Within GGA-PBEsol, a neutral S-on-Tl antisite (S(Tl)) in NaTlS₃ [Cm] (supercell size: 30 atoms) is found to have a calculated maximum bandgap in the neighbourhood of the Fermi energy of 0.858 eV and a calculated HOMO-LUMO gap of 0.000 eV.
Within DSH, Mg-site Au (Au(Mg)) in MgSeO₄ [Pnma] (substitution level 1/8) is found to have a calculated maximum bandgap in the neighbourhood of the Fermi energy of 5.499 eV, a calculated HOMO-LUMO gap of 5.499 eV, a net spin magnetic moment per cell of 1 Bohr magnetons and a largest single-site spin moment (m_max) of 0.669 Bohr magnetons.
Within HSE, HfGe₂Si₃N₈ [R3̄m] is found to have a calculated maximum bandgap in the neighbourhood of the Fermi energy of 2.337 eV and a calculated HOMO-LUMO gap of 2.337 eV.
Within r²SCAN, a neutral P vacancy defect (Vac(P)) (site 1 of 2) in Al₃PAsSb [P1] (supercell size: 48 atoms) is found to have a calculated maximum bandgap in the neighbourhood of the Fermi energy of 0.406 eV and a calculated HOMO-LUMO gap of 0.406 eV.
Within HSE, B-site Ge (Ge(B)) in RbZn₂BO₃Cl₂ [R32] (substitution level 1/4) (remark: doubtful) is found to have a calculated maximum bandgap in the neighbourhood of the Fermi energy of 2.235 eV. Experiment gives undoped RbZn2BO3Cl2 (R32) an optical gap of 6.25 eV (UV absorption edge).
Ga-site Mn (Mn(Ga)) (site 1 of 3) in Ga₇Te₁₀ [R32] (substitution level 1/14) was studied in r²SCAN, where its calculated maximum bandgap in the neighbourhood of the Fermi energy equals 0.921 eV and its calculated HOMO-LUMO gap equals 0.000 eV.
wurtz-stannite Ag₂CdSiS₄ was studied in sX-LDA, where its calculated maximum bandgap in the neighbourhood of the Fermi energy equals 1.882 eV and its calculated HOMO-LUMO gap equals 1.882 eV. Measurements on it find a band gap of 2.56 eV (powder, diffuse reflectance).
Within HSE, Zn-site Ga (Ga(Zn)) in Sr₂ZnSb₂ [Cmc2₁] (substitution level 1/6) is found to have a calculated maximum bandgap in the neighbourhood of the Fermi energy of 0.682 eV and a calculated HOMO-LUMO gap of 0.000 eV.
Within PBEsol+U, SrZnOTe [P6₃mc] is found to have a calculated maximum bandgap in the neighbourhood of the Fermi energy of 1.976 eV and a calculated HOMO-LUMO gap of 1.976 eV.
Within HISS, Se substituting for Te in Li2MnTeO6 [R3] (1 in 4) is found to have a calculated maximum bandgap in the neighbourhood of the Fermi energy of 3.085 eV, a calculated HOMO-LUMO gap of 3.085 eV, a net spin magnetic moment per cell of 12 Bohr magnetons and a largest single-site spin moment (m_max) of 2.784 Bohr magnetons.
Within HISS, CaIn₂Bi₂ [P6₃/mmc] (remark: doubtful: the k-points may have missed a band edge, or a crossing of bands) is found to have a calculated maximum bandgap in the neighbourhood of the Fermi energy of 0.261 eV and a calculated HOMO-LUMO gap of 0.261 eV.
Within GGA-PBEsol, Mn-site Ag (Ag(Mn)) in defect chalcopyrite MnGa₂Se₄ (substitution level 1/5) is found to have a calculated maximum bandgap in the neighbourhood of the Fermi energy of 0.615 eV and a calculated HOMO-LUMO gap of 0.000 eV. Experimentally, undoped MnGa2Se4 (I-4) has a band gap of 2.5 eV (single crystal, 298 K, optical absorption edge).
Within PBEsol+D3(BJ), Te-site Br (Br(Te)) (next to 1 Bi and 5 Sb) in a sheet of BiSb₃Se₄Te₂ (substitution level 1/4) is found to have a calculated maximum bandgap in the neighbourhood of the Fermi energy of 0.424 eV and a calculated HOMO-LUMO gap of 0.000 eV.
Within revM06, Cl substituting for F (next to 1 Bi and 1 Zn) in ZnBi2F8 [C2/m] (1 in 32) is found to have a calculated maximum bandgap in the neighbourhood of the Fermi energy of 7.869 eV and a calculated HOMO-LUMO gap of 7.869 eV.
S-site Cl (Cl(S)) in Pb₃ZnSTe₃ [Amm2] (substitution level 1/4) was studied in GGA-PBEsol, where its calculated maximum bandgap in the neighbourhood of the Fermi energy equals 0.669 eV and its calculated HOMO-LUMO gap equals 0.000 eV.
Al-site Pb (Pb(Al)) in high-temperature hexagonal BaAl₂O₄ (doped with 25% lead) was studied in HSE, where its calculated maximum bandgap in the neighbourhood of the Fermi energy equals 2.183 eV, its calculated HOMO-LUMO gap equals 0.906 eV, its net spin magnetic moment per cell equals 1 Bohr magnetons and its largest single-site spin moment (m_max) equals 0.217 Bohr magnetons. Experiment gives BaAl2O4 (P63) an optical gap of 6.5 eV (roughly, at 10 K, by ultraviolet excitation spectroscopy, on a powder).